MoCo2 (space group Fd-3m) (constrained to the NbCo2 lattice) was studied in LDA, where its net magnetization equals 0.29 μ_B/atom.
Experiment gives CrTe (P63/mmc) a saturation moment per atom of 1.15 μB (NiAs type). NiAs-type CrTe (space group P6_3/mmc) was studied in GGA-PBEsol, where its net magnetization equals 1.68 μ_B/atom.
Within LDA, LiMoP2O8 (space group P2_1/c) (under uniaxial strain of -1.5% in the [100] direction) is found to have a net magnetization of 0.08 μ_B/atom.
Within GGA-PBEsol, Ni2RhCo (space group Fm-3m) is found to have a net magnetization of 0.92 μ_B/atom.
When Ni3Fe (Pm-3m) is measured, the saturation moment per atom is 1.183 μB (magnetic induction). Within LAK, Ni3Fe (space group I4/mmm) is found to have a net magnetization of 1.30 μ_B/atom.
rock-salt NiO was studied in r²SCAN (remark: not the ground state), where its net magnetization equals 1.00 μ_B/atom.
Within LAK, Bi2RuFeO6 (space group C2/m) (at 4.5 GPa) is found to have a net magnetization of 0.60 μ_B/atom.
Within GGA-PBEsol, Co4VZrSi4 (space group C2/m) (constrained to the Co4HfZrSi4 lattice) is found to have a net magnetization of 0.10 μ_B/atom.
Within GGA-PBE, VNiSi (space group F-43m) is found to have a net magnetization of 0.29 μ_B/atom.
MnSe (space group Cmc2_1) was studied in PBE+U, where its net magnetization equals 0.00 μ_B/atom.
Within GGA-PBE, MnCoPd3Pt3 (space group Pmm2) (on the lattice of MnCoPd3Fe3) is found to have a net magnetization of 0.92 μ_B/atom.
Pb2TiCrO6 (space group P4/mmm) was studied in r²SCAN, where its net magnetization equals 0.20 μ_B/atom.